Ge2S3Se (space group Pm), +2% biaxial strain in the (100) plane by r2SCAN+rVV10 → volume per atom 21.2 Å^3/atom
LuAsO4 (space group I41/amd) by r2SCAN → ΔE_f -2.61 eV atom⁻¹
Cu2BeSiS4 (space group I-42m), +2% biaxial strain in the (100) plane by HSE06 → computed electronic band gap 2.73 eV
Al2CuAgTe4 (space group I-4), +3% biaxial strain in the (100) plane, other dimensions held by r2SCAN+rVV10+SOC → computed lowest direct band-gap energy E_dir 1.159 eV
Al6Co4NbTa (space group I4/mmm), +1% biaxial strain in the (100) plane by PBEsol → volume per atom 13.1 Å^3/atom
ScLa3S (space group Pm-3m) by r2SCAN → volume per atom 34.7 Å^3/atom
Cu2CdSnSSe3 (space group Cm), +2% uniaxial strain along [010] by r2SCAN (remark: doubtful: the gap is so narrow that the bands may be crossed or inverted) → computed electronic band gap 0.04 eV
RhPt5 (space group P2/m) by r2SCAN+D3(BJ)-ATM → computed electronic band gap 0.00 eV
Ga3PAsSb (space group Imm2) by r2SCAN+SOC → computed electronic band gap 0.53 eV
TaLaCa2O6 (space group C2/m), +3.38% shear strain between [100] and [010] by PBEsol → energy relative to the unstrained structure 1.001 meV/atom, shear stress τ 0.672 GPa
Cu5Si (space group P-62m) by PBEsol → basal-plane resistivity scaling figure of merit (ρ_0λ) 8.705 10⁻¹⁶ Ω m², c-axis resistivity–mean free path product 7.141 10⁻¹⁶ Ω m², VRH Poisson's ratio 0.348, v_L (polycrystal) 5.424 km s⁻¹, transverse acoustic velocity v_T in polycrystalline form 2.618 km s⁻¹, Debye temperature derived from elastic moduli 389.0 K
CuCsS (space group Cmcm) by MACE-MPA-0 (machine-learned potential) (remark: without LO-TO splitting) → highest phonon wavenumber at q = 0 (without LO–TO splitting) 388 cm-1
RuLiF6 (space group P312) by SevenNet-l3i5+D3(BJ) (machine-learned potential) → volume per atom 12.0 Å^3/atom
GaZn2PtSr (space group Imm2) by PBEsol → K_0 73 GPa
cubic BaZrO3 (space group Pm-3m), +4.5% shear strain between [110] and [001] by PBEsol (remark: without LO-TO splitting) → highest phonon wavenumber at q = 0 (without LO–TO splitting) 515 cm-1 [lab value: unstrained BaZrO3 (cubic perovskite, Pm-3m): highest zone-centre phonon 516 cm⁻¹ (single crystal, infrared reflectivity with Kramers-Kronig analysis)]
AlCoRhZr (space group F-43m) by PET-OMat-S (machine-learned potential) (remark: not the ground state) → Hill-averaged shear modulus G_H 55.84 GPa, modulus of elasticity (Hill average) 150.4 GPa, elastic constant C11 214.3 GPa, elastic constant C12 138.4 GPa, elastic constant C44 72.34 GPa, VRH Poisson's ratio 0.347
B4PAsSb2 (space group Pmm2), at 4 GPa by HSE06 → longest center-to-vertex distance in the P coordination polyhedron 2.028 Å, ΔV/V -2.858 %
AgRh2La2 (space group P2/m), -2.4% biaxial strain in the (001) plane by r2SCAN+SOC → computed electronic band gap 0.00 eV
CrMn2Pt (space group P4/mmm) by optB88-vdW (remark: doubtful) → D(E) averaged from about 0.2 eV below to about 0.2 eV above E_F 0.978 states/eV per atom, mean Fermi speed 3.279 10⁵ m/s, spin polarisation of the electronic states near the Fermi level -34.12 %, largest local magnetic moment (spin contribution) 2.389 μ_B
Zn4BeSe3Te2 (space group Imm2), -1.5% uniaxial strain along [010], other dimensions held by r2SCAN → mean nearest-neighbour distance 2.454 Å, shortest Zn–X distance (X in the first shell) 2.448 Å, longest center-to-vertex distance in the Zn coordination polyhedron 2.596 Å
CdNaCsS2 (space group I-4m2) by r2SCAN → ε(0) 10.6
ZnN6 (space group P21/c), +1.5% uniaxial strain along [010], other dimensions held by r2SCAN+D3(BJ)-ATM → computed electronic band gap 3.86 eV
Zn4CdMg3Se8 (space group P3m1) by PET-OMAD-S (machine-learned potential) → wavenumber of the lowest-lying optical phonon at the Brillouin zone centre (negative if imaginary) 20.00 cm-1, Tr(κ_L)/3 at room temperature 5.593 W/mK, phonon thermal conductivity perpendicular to the c-axis at room temperature 6.645 W/mK, κ_ph ∥ c at room temperature 3.489 W/mK, directionally averaged lattice thermal conductivity at room temperature without isotope scattering 5.793 W/mK
Ga4In3PAs6 (space group Cm) by HISS → CBM effective mass 0.07 m0
hawleyite (cadmium monosulfide), -0.5% uniaxial strain along [001] by rVV10 → energy relative to the unstrained structure 0.062 meV/atom, uniaxial stress (tension positive) -0.113 GPa
ZnSc2Mg (space group Cmmm) by MGGAC → computed electronic band gap 0.00 eV
Ga2MgGeN4 (space group I-42m) by r2SCAN → direction-averaged hole mass m_h (harmonic mean) 0.560 m0, Hill-averaged shear modulus G_H 101.0 GPa, modulus of elasticity (Hill average) 255.9 GPa, elastic constant C11 266.9 GPa, elastic constant C12 133.3 GPa
Co4PtAl5 (space group P4/mmm), +2.25% shear strain between [110] and [001] by MACE-MPA-0 (machine-learned potential) (remark: without LO-TO splitting) → highest phonon wavenumber at q = 0 (without LO–TO splitting) 364 cm-1
InMn2C2 (space group Cmmm) by PET-OMat-S (machine-learned potential) (remark: not the ground state) → ΔE_f 0.58 eV atom⁻¹
InTe (space group Fm-3m), -2% uniaxial strain along [111] by HSE06 → volume per atom 30.0 Å^3/atom [lab value: unstrained InTe (Fm-3m): volume 29.22 Å³/atom (diffraction)]
half-Heusler RuZrTe by N12 → ΔE_f -0.71 eV atom⁻¹
ditin trioxide (space group C2/m), +1% biaxial strain in the (001) plane by HSE06+D3(BJ) (remark: without LO-TO splitting) → highest phonon wavenumber at q = 0 (without LO–TO splitting) 698 cm-1